| formula | space group | case | measured | functional | remark | result |
|---|---|---|---|---|---|---|
| TiNbGaAl | Pmmm | - | - | GGA-PBEsol | - | D(E) averaged from about 0.4 eV below to about 0.4 eV above EF 0.558 states/eV per atom |
| Y6Ru5Ag | - | (001) film, about 7 Å thick ({110} on the underlying cubic axes) | - | GGA-PBEsol | - | D(E) averaged from about 0.2 eV below to about 0.2 eV above EF 1.196 states/eV per atom |
| In₂Ga₂AsSb₃ | P3m1 | (11-20)-oriented surface, 11.0 Å thin film | - | SCAN+rVV10 | - | theoretical min. direct gap 0.664 eV |
| K₂B₂Se₇ | P-1 | Se_B⁰, 44-atom simulation cell, with respect to the elemental phases | - | MACE-MPA-0 (machine-learned potential) | - | defect formation enthalpy ΔHf 1.77 eV |
| Zr₂BrCl₅ | Amm2 | - | - | MS1 | - | theoretical maximum bandgap in the neighbourhood of the Fermi energy 2.057 eV; theoretical energy gap between occupied and unoccupied states 0.509 eV |
| RuFeIr₃ | C2/m | (001)-oriented surface, 10.2 Å thin film | - | r²SCAN | doubtful: it includes the strain energy of another functional's geometry | surface energy γ 3.00 J/m² |
| half-Heusler ZrPdGe | - | - | - | LDA | doubtful | direction-averaged optical dielectric constant 19.58; orientationally averaged refractive index in the long-wavelength limit 4.424 |
| Ta₃Ti₂VC₆ | P-1 | W_Ta (site 2 of 2), 1 out of 6 | - | r²SCAN | - | substitution energy 1.58 eV |
| Ba4Cu3O6Se | Im-3m | neutral O interstitial, 28-atom cell, from the pure elements | - | GGA-PBEsol | - | defect formation enthalpy ΔHf -0.85 eV |
| Sc₂Cu₂Zn₃ | C2/m | - | - | PET-OMat-S (machine-learned potential) | without LO-TO splitting | top zone-centre optical mode 232 cm⁻¹ |
| LiUN₂ | I4₁/amd | (001)-oriented surface, 16.5 Å thin film | - | GGA-PBEsol | - | surface energy γ 0.92 J/m² |
| Pd₂Cu₂Sn | C2/m | (100)-oriented surface, 12.6 Å thin film | - | GGA-PBEsol | - | surface energy γ 1.29 J/m² |
| FeCoAl₂ | P4/mmm | Co_Al⁰, biaxial ε∥ = +2.25% on (001), 32 atoms/cell | - | PBEsol+DMFT | - | max. long-lived d moment (PM state) 1.389 μ_B; highest instantaneous on-site magnetic moment of the d electrons 1.816 μ_B |
| Sc₈TeSe₃ | Amm2 | - | - | r²SCAN | - | mean Se–neighbor distance (9 nearest neighbors) 2.875 Å |
| NiCr₂O₄ | I4₁/amd | Al_Ni, 1 out of 4 | - | GGA-PBEsol | doubtful | D(E) averaged from about 0.4 eV below to about 0.4 eV above EF 0.419 states/eV per atom; spin polarization P close to the Fermi level 93.36 %; net spin magnetic moment per cell 19 μ_B; largest local spin magnetic moment μ_spin 2.466 μ_B |
| NiPO₄ | I4₁md | - | - | GGA-PBEsol | - | theoretical band gap 0.25 eV |
| Sr₂In | P31m | Hg_In (6-fold site), 1 out of 9 | - | OFR2 | doubtful: it includes the strain energy of another functional's geometry | substitution energy 0.04 eV |
| Zn₃Al | I4/mmm | In_Al, 1 out of 8 | - | HISS | - | D(E) averaged from about 0.4 eV below to about 0.4 eV above EF 0.277 states/eV per atom |
| Rb₂CrH₅ | P4/mmm | Va_Cr⁰, 32-atom simulation cell, with respect to the elemental phases | - | TM | not the ground state; doubtful: it includes the strain energy of another functional's geometry | defect formation enthalpy ΔHf 0.86 eV |
| VCl₃ | P-31m | freestanding sheet, 1-layer slab | VCl3 (R-3): band gap 2.08 eV (film, 1 layer, 4.3 K, scanning tunnelling spectroscopy) | HSE06+D3 | - | theoretical band gap 2.60 eV |
| TiTaSnTe₆ | P1 | - | - | HSE06 | - | theoretical band gap 0.00 eV |
| Sc₆Sb₂P | P-62m | In_Sb, 25% In-doped | - | HSE06 | - | D(E) averaged from about 0.4 eV below to about 0.4 eV above EF 0.701 states/eV per atom |
| Mn₃Ga | P6₃/mmc | (10-10)-oriented surface, 8.8 Å thin film | - | r²SCAN | not the ground state; doubtful: it includes the strain energy of another functional's geometry | surface energy γ 1.60 J/m² |
| rock-salt CrN | Fm-3m | Al_Cr, 1 out of 16 | - | GGA-PBEsol | not the ground state | cell parameter a 4.057 Å; average distance from the impurity site to the 6 nearest atoms 1.999 Å; relative change in volume per atom 0.690 % |
| Ag2GeSSe2 | Cmc21 | (100) surface, 6.1 Å film | - | GGA-PBEsol | - | theoretical min. direct gap 1.181 eV |
| Hf₃TiSe₈ | P1 | - | - | HSE06 | - | enthalpy of mixing ΔH_mix from the Pca21 end members HfSe₂ and TiSe₂ 9.413 meV atom⁻¹ |
| Sc2MoGa5 | I4mm | (100) surface, 9.2 Å film | - | GGA-PBEsol | - | D(E) averaged from about 0.2 eV below to about 0.2 eV above EF 0.656 states/eV per atom |
| Co₃Pt₂NiSi₃ | P3m1 | - | - | BLYP | - | D(E) averaged from about 0.4 eV below to about 0.4 eV above EF 0.753 states/eV per atom |
| CoPdNi₂ | P4/mmm | (110)-oriented surface, 3.6 Å thin film | - | GGA-PBEsol | - | magnetic moment per atom 0.93 μB/atom |
| Pd₂In₃ | - | (100)-oriented slab, thickness ~11 Å, Tl replacing the outermost In atoms | - | GGA-PBEsol | - | D(E) averaged from about 0.2 eV below to about 0.2 eV above EF 0.372 states/eV per atom |
| InGa₇TeSe₇ | P3m1 | Cl_Se (site 3 of 7), 1 out of 21 | - | LDA | doubtful: it includes the strain energy of another functional's geometry | substitution energy 0.45 eV |
| α-Mg₂C₃ | - | Ba_Mg, 1 out of 12 | - | GAM | - | theoretical maximum bandgap in the neighbourhood of the Fermi energy 1.601 eV; theoretical energy gap between occupied and unoccupied states 1.601 eV |